DFT results

According to DFT-PBEsol, bismuth antimonate [Cmmm, orthorhombic] ((001)-plane biaxial strain: -1.6%) has a low-frequency dielectric constant of 21. When unstrained BiSbO4 (C2/c) is measured, the static permittivity is 20.1 (powder, dielectric measurement at 1 MHz). According to DFT-r2SCAN, a 2D slab of Re2SSe3 has a density of electronic states g(E) within roughly 0.2 eV on either side of the Fermi level of 0.228 states/eV per atom. At the DFT-PBEsol level, MgZnSi2O6 [R3] (+0.5% biaxial strain in the (10-10) plane) shows a c lattice constant of 13.77 Å, a theoretical density of 4.461 g/cc, a ⟨d_NN⟩ of 1.821 Å, a minimum first-shell coordination distance d_min of O of 1.766 Å, a maximum distance from O to its first-shell neighbors of 2.014 Å and a strain along the (10-10) plane normal of -0.283 %. At the MACE-MPA-0 (machine-learned potential) level, Na3H6AsO7 [R3, rhombohedral] shows a Voigt–Reuss–Hill shear modulus of 20.86 GPa, an aggregate Young's modulus Y (VRH) of 53.55 GPa, an elastic tensor component C11 of 65.39 GPa, an elastic tensor component C12 of 24.74 GPa, an elastic tensor component C13 of 25.80 GPa and an elastic tensor component C33 of 91.64 GPa. According to PET-OMAD-S (machine-learned potential), Zn2SnSiO6 [R3, rhombohedral] ((0001)-plane biaxial strain: +0.8%) has an average volume per atom of 10 Å^3/atom. According to DFT-PBE, Ni3PSn2Cl [R3m, rhombohedral] (uniaxial strain ε = -1% along [11-20]) has an average transverse strain of 0.300 %. At the DFT-r2SCAN level, Cs2HfWCl6 [P-3m1, trigonal] shows a calculated band-gap energy of 0.5 eV. According to MACE-MPA-0 (machine-learned potential), Ga4Al4N3As5 [Pm] (remark: without LO-TO splitting) has a highest Γ-point phonon frequency of 534 cm-1. At the DFT (LDA) level, Au4Ag5Sn3 [P3m1] (+2.4% biaxial strain in the (0001) plane) shows a density of electronic states g(E) within roughly 0.4 eV on either side of the Fermi level of 0.234 states/eV per atom. At the DFT-PBEsol level, InGa2PBi2 [I-4m2, tetragonal] shows a unit-cell edge length a of 4.320 Å, a c lattice constant of 18.80 Å, a theoretical density of 6.656 g/cc, a ⟨d_NN⟩ of 2.617 Å, a minimum first-shell coordination distance d_min of P of 2.483 Å and a maximum distance from P to its first-shell neighbors of 2.483 Å. At the DFT-PBEsol level, Bi3GaBr3 [Pm-3m, cubic] shows a calculated band-gap energy of 0.0 eV. According to PET-OMat-S (machine-learned potential), AuIn4 [C2/m] (remark: without LO-TO splitting) has a highest Γ-point phonon frequency of 131 cm-1. According to DFT-PBE, GaAlAsSb [P3m1, trigonal] ((0001)-plane biaxial strain: +1.6%) (remark: without LO-TO splitting) has a highest Γ-point phonon frequency of 301 cm-1. At the HSE06@PBE level, SnGeO4 [Cmmm, orthorhombic] shows a calculated band-gap energy of 2.8 eV. At the BLYP level, BiIn2GaS6 [R3, rhombohedral] shows an electron band mass of 0.92 mₑ. At the PET-OMAD-S (machine-learned potential) level, indium metal [R-3m, rhombohedral] (remark: doubtful: it relaxed to a cell whose proportions differ from the given one's by over 8%) shows an average volume per atom of 26 Å^3/atom. Experimentally, In (I4/mmm) has a volume of 25.49 Å³/atom (diffraction). According to GFN1-xTB (tight binding), B2NP [R3m, rhombohedral] ((0001)-plane biaxial strain: -1%) has a lowest optical phonon frequency at Γ (imaginary shown as negative) of 281.0 cm-1. At the DFT-PBEsol level, PtCo2NiSi4 [Pm] (on the lattice of PtPd2NiSi4) shows a calculated band-gap energy of 0.0 eV. According to DFT-PBE, tantalum(IV) carbide [P-62m, hexagonal] has an elastic tensor component C33 of 531.2 GPa and an elastic tensor component C44 of 127.7 GPa. At the DFT-r2SCAN level, CuAlC2O6 [R-3, rhombohedral] ((0001)-plane biaxial strain: +1.5%) shows an average volume per atom of 9 Å^3/atom. According to DFT-PBE, Cu2CoSnTe4 [C2, monoclinic] has an average volume per atom of 28 Å^3/atom. At the DFT (LDA) level, Ga2AlAs3 [I-4m2, tetragonal] shows a Voigt–Reuss–Hill shear modulus of 43.24 GPa, an aggregate Young's modulus Y (VRH) of 108.4 GPa, an elastic tensor component C11 of 139.1 GPa, an elastic tensor component C12 of 27.32 GPa and an elastic tensor component C13 of 53.18 GPa. At the PBE+D3(BJ) level, ZnPb3O4 [P4mm, tetragonal] shows an electron band mass of 0.45 mₑ. At the DFT-r2SCAN level, monoclinic SrBiO3 ((001)-plane biaxial strain: +4.5%) shows a total energy per atom referenced to zero strain of 42.50 meV/atom and a ⟨σ_∥⟩ (tension positive) of 9.422 GPa.